cobalt (Co) (Fm-3m, No. 225)
functional: DFT (LDA)
net moment: 1.55 μB/atom
lab value: saturation moment per atom = 1.753 μB (fcc, 0 K)

B1 indium nitride
functional: DFT-PBEsol
volume: 12.5 Å³/atom
lab value: InN (P63mc): volume = 15.39 Å³/atom (diffraction)

GeIn2Te4, freestanding sheet, -0.75% equibiaxial in-plane strain
functional: DFT-r2SCAN
work function: 5.28 eV

ordered W0.5Mo0.5S2 (Cm, No. 8), (100)-plane biaxial strain: -3.6%, cell clamped out of plane
functional: PBE+D3(BJ)
calculated smallest direct gap: 1.252 eV
lab value: unstrained W0.5Mo0.5S2 (alloy, 2H, P63/mmc): smallest direct gap = 1.94 eV (80 K, reflectance spectroscopy)

BaBrI (F-43m)
functional: DFT-PBEsol
volume: 41.5 Å³/atom

Si5C3Ge2 (R3m), +0.5% biaxial strain in the (0001) plane
functional: GFN1-xTB (tight binding)
density of states within about 0.2 eV of the Fermi level: 0.180 states/eV per atom

Pt2GaAl2 (P3m1, No. 156)
functional: PET-OMat-S (machine-learned potential)
remark: without LO-TO splitting
top optical phonon: 311 cm-1

Ca4HfN4 (P-1, No. 2), -1% equibiaxial strain in (100)
functional: DFT-PBEsol
remark: doubtful
hole mass (harmonic mean over directions): 2.010 m_e

AuAgIn (R3m, No. 160)
functional: LDA (VWN)
remark: doubtful
mean Fermi velocity: 9.524 10⁵ m/s

BaPbTi2O6 (Pmm2)
functional: DFT-PBEsol
longest distance from Ba to its first shell of neighbours: 2.957 Å

ordered Sn0.2Si0.8C (R3m, No. 160), (0001)-plane biaxial strain: +3%, cell clamped out of plane
functional: DFT (LDA)
mean electron mass: 0.35 m_e

NbSiC2 (P3m1, No. 156)
functional: DFT-PBEsol
lattice constant a: 3.194 Å
lattice constant c: 5.505 Å
density: 4.950 g/cm³
mean distance to the nearest neighbour: 1.952 Å

zinc-blende InSb (F-43m)
functional: DFT-PBE
shear modulus (Hill average): 19.07 GPa
Young's modulus (Hill average): 48.76 GPa
elastic constant C11: 53.76 GPa
elastic constant C12: 28.18 GPa
elastic constant C44: 24.92 GPa
Poisson's ratio (Hill average): 0.279
lab value: shear modulus = 22.1 GPa (isotropic average of measured elastic constants), Young's modulus = 61.9 GPa (zincblende, isotropic polycrystal average), C11 = 67.2 GPa (zincblende, 298 K), C12 = 36.5 GPa (cubic), C44 = 30.2 GPa (cubic, single crystal, 298 K), Poisson's ratio = 0.27 (sphalerite)

2H-tungsten disulfide
functional: rev-vdW-DF2
calculated band gap: 0.97 eV
lab value: band gap = 1.4 eV (indirect, bulk)

InAg3O2 (Cmme, No. 67)
functional: MACE-MPA-0 (machine-learned potential)
volume: 19.4 Å³/atom

SnGeSi (Imm2, No. 44), ε = +3% along [100], all other strain components zero
functional: DFT-PBEsol
remark: doubtful
density of states within about 0.2 eV of the Fermi level: 0.066 states/eV per atom